Computed values

formula & space group & system & functional & remark & result & lab value \\
\hline
SnSSe & P3m1 & - & PBE+D3(BJ) & - & computed widest gap near the Fermi level 0.324 eV; computed gap between filled and empty levels 0.324 eV & SnSSe (alloy, P-3m1): band gap 1.59 eV (nanostructure, diffuse reflectance) \\
PdNi5 & C2/m & (100) surface, 3.8 Å film & r2SCAN & - & magnetic moment 0.77 μB per atom & - \\
zinc metasilicate(100) surface & C2/m, monoclinic & 17.6 Å thick film & r2SCAN & - & ionization energy 6.55 eV & - \\
TiGaSb & Fdd2, orthorhombic & - & PBEsol & - & density of states within about 0.2 eV of the Fermi level 0.386 states/eV per atom & - \\
tungsten(IV) sulfide & P6_3/mmc, hexagonal & two-dimensional structure, 4-layer slab & PBE+D3(BJ) & - & cleavage energy 0.59 J/m² & - \\
InGa2P2As & Imm2 & - & PET-OMat-S (machine-learned potential) & - & shear modulus (Hill average) 37.71 GPa; Young's modulus (Hill average) 94.49 GPa & - \\
LaIr2As2 & Cmme, orthorhombic & substitutional Ga impurity at the As site (5-fold site), 1-in-12 replacement & PBE & - & lattice constant a 6.150 Å; lattice constant b 6.160 Å; lattice constant c 10.05 Å; mean distance from the doped site to its 5 nearest neighbours 2.595 Å; change in volume per atom 0.287 % & - \\
TiNbSi4(010) surface & Amm2, orthorhombic & 7.0 Å thick film & PBEsol & - & surface energy 2.06 J/m² & - \\
HfPtSi2(100) surface & Pmn2_1, orthorhombic & 6.2 Å thick film & PBE & - & mean distance to the nearest neighbour 2.546 Å; distance between the film's outermost nuclei 4.434 Å; shortest distance between two atoms 2.427 Å & - \\
InAlAsSb & P3m1, trigonal & neutral In vacancy, 36-atom host supercell, chemical potentials taken from the elemental phases & PBEsol & - & formation energy 3.06 eV & - \\
ordered WGe0.5Si1.5(010) surface & Cmmm, orthorhombic & 7.9 Å thick film & PBE & doubtful: it includes the strain energy of another functional's geometry & surface energy 2.06 J/m² & - \\
KHgSb & P-6m2 & Ag substituting for Hg, 1 in 8 & PBE & - & lattice constant a 4.848 Å; lattice constant c 5.411 Å; mean distance from the doped site to its 3 nearest neighbours 2.726 Å; change in volume per atom -0.994 % & - \\
cubic trisilicon tetranitride & - & - & PBEsol & - & volume 8.3 Å³ per atom & Si3N4 (P63/m): volume 10.39 Å³/atom (200 K, diffraction) \\
hafnium(IV) carbide & P6_3mc, hexagonal & substitutional Bi impurity at the Hf site (5-fold site), 1-in-16 replacement & HSEsol & - & computed widest gap near the Fermi level 0.412 eV; computed gap between filled and empty levels 0.000 eV & - \\
zinc monoselenide & - & - & WC & - & electron effective mass 0.09 electron masses & electron mass 0.16 m_e (cubic) \\
ordered Ge1.5Si1.5N4 & P-6, hexagonal & - & PET-OMat-S+D3(BJ) (machine-learned potential) & - & formation energy -0.73 eV per atom & - \\
La4Al3GaO12 & R-3, rhombohedral & - & MACE-MPA-0 (machine-learned potential) & - & bulk modulus 185 GPa & - \\
YLuTa2O8 & C2, monoclinic & neutral Lu-on-Ta antisite defect (site 1 of 2), 24-atom host supercell, chemical potentials taken from the elemental phases & SevenNet-0 (machine-learned potential) & - & formation energy 3.52 eV & - \\
LiNbO3-type lithium metatantalate(11-20) surface & - & 10.4 Å thick film & PBE & - & electron affinity 3.19 eV & - \\
Al4TeSe2S & P3m1, trigonal & substitutional As impurity at the Se site (site 2 of 2), 1-in-8 replacement & PBE+D3(BJ) & - & computed gap between filled and empty levels 0.000 eV & - \\
SrCaMg2O8 & P-1 & - & PBE & - & hole mass (harmonic mean over directions) 1.397 m_e & - \\
YRh2Si2(100) surface & I4/mmm, tetragonal & 4.0 Å thick film & LDA & - & computed band gap 0.00 eV & - \\
ordered Si0.875Ge0.125 & Cm, monoclinic & neutral Si-on-Ge antisite defect, 32-atom supercell, Si-rich conditions & r2SCAN & - & formation energy 0.15 eV & - \\
Sn2SiGe3 & Cmc2_1, orthorhombic & - & r2SCAN & - & formation energy 0.05 eV per atom & - \\